r2SCAN predicts that the (21-30) surface of La7Rh6 [P63/m] has a work function of 2.60 eV.
r2SCAN gives AgBi2CuCl8(010) surface [No. 13] a surface formation energy of 0.13 J m-2.
r2SCAN gives the O_i defect in Hf5GaGe3 [No. 193] a binding energy of an extra oxygen atom to the host lattice of 2.36 eV, a change in cell volume induced by one extra oxygen atom of 13.5 Å3 and a net cell magnetic moment change ΔM for one added O atom of 0.00 Bohr magnetons.
r2SCAN predicts that ZrNi4Cd(100) surface [No. 216] (no spin) has a work function of 4.49 eV.
r²SCAN+rVV10 gives Li2Ba2AgAsTe2 [No. 164] a rigidity modulus of 24 GPa and a modulus of elasticity of 59 GPa.
r2SCAN gives indium nitride (InN) [No. 186] an enthalpy of formation of -0.09 eV atom⁻¹. As measured, InN (wurtzite, P63mc) has a formation enthalpy of -21 kJ/mol (298 K).
r2SCAN gives KNi4O8 [No. 166] (remark: the magnetic order is undecided) a magnetic moment per atom of 0.08 μB per atom.
r2SCAN predicts that KCuAu4(201) surface [No. 65] has a surface formation energy of 0.79 J m-2.
r2SCAN predicts that Y2Fe3Si5 [P4/mnc] has a rigidity modulus of 108 GPa and a modulus of elasticity of 257 GPa.
r²SCAN+rVV10 gives Cu4NiPt4IrTe11I4 [No. 12] a theoretical energy band gap of 0.00 eV.
HSE06 predicts that CsTiTaO5 [Pnma] has a theoretical smallest direct gap of 4.93 eV, a theoretical band-gap energy (incl. SOC) of 4.76 eV, a crystallographic density D_x of 5.89 g/cc and an E_compound − E_competing phases of -5 meV atom⁻¹.
r2SCAN gives Sc2Hf3CO2 [No. 194] an enthalpy of formation of -1.74 eV atom⁻¹.
r2SCAN predicts that Co4Al2CAs [No. 99] has an enthalpy of formation of 0.03 eV atom⁻¹.
r²SCAN+rVV10 predicts that zinc-blende cadmium selenide(110) surface [No. 216] has a χ (semilocal DFT) of 4.86 eV and an ionisation potential from a semi-local functional of 5.94 eV. When CdSe (hexagonal, P63mc) is measured, the electron affinity is 4.95 eV. When CdSe (phase not stated) is measured, the ionisation energy is 6.62 eV (single crystal, (110) face, 1x1 surface).
r2SCAN predicts that CrFe2Pd4 [C2/m] has an average volume per atom of 14.2 Å³ per atom.
r2SCAN gives CaNiPt4 [No. 187] a compression modulus of 172 GPa.
HSE06 with spin-orbit coupling where it matters, over all directions predicts that InGa14Sb3As12 [No. 82] (carriers: electrons) has an electron effective mass of 0.06 mₑ.
HSEsol predicts that Cu2GaAlTe4 [No. 82] has a theoretical energy band gap of 1.61 eV. As measured, Cu2GaAlTe4 (alloy, I-42d) has a band gap of 1.42 eV (nanostructure).
r2SCAN gives Cu2MgTe2 [No. 164] a crystallographic density D_x of 6.19 g/cc, an E_compound − E_competing phases of 113 meV atom⁻¹ and an E_coh of 3.16 eV atom⁻¹.
r2SCAN gives Sr6HfO8 [No. 225] a theoretical energy band gap of 4.14 eV.
r2SCAN gives sillenite Bi12TiO20 a compression modulus of 61 GPa.
r2SCAN predicts that YMg5 [No. 11] has an enthalpy of formation of -0.06 eV atom⁻¹.
r2SCAN gives In(SeH)Se [No. 9] an average volume per atom of 25.2 Å³ per atom.
r²SCAN+U gives Mo32O47 [C2] a crystallographic density D_x of 6.63 g/cc and an E_compound − E_competing phases of 26 meV atom⁻¹.
r²SCAN+rVV10 predicts that CeTeCl [No. 62] has an average volume per atom of 27.5 Å³ per atom.
r2SCAN gives CoRh2Zn [No. 123] an average volume per atom of 13.2 Å³ per atom.
r2SCAN predicts that CsTi9C6O6 [No. 12] has a magnetic moment per atom of 0.00 μB per atom.
r2SCAN gives strontium metatantalate (SrTa2O6) [No. 60] a rigidity modulus of 58 GPa and a modulus of elasticity of 148 GPa.
r2SCAN gives Zr2Cu2GeSi [No. 63] a rigidity modulus of 93 GPa and a modulus of elasticity of 229 GPa.
r2SCAN predicts that AgZnInO3 [No. 160] (elements: metals) has a lowest antisite pair formation energy of 0.98 eV.
r2SCAN predicts that a (100) slab of barium hexatitanate (BaTi6O13) [No. 2] has a surface formation energy of 0.75 J m-2.
r2SCAN gives Li5Hf3N6 [No. 157] an enthalpy of formation of -1.28 eV atom⁻¹.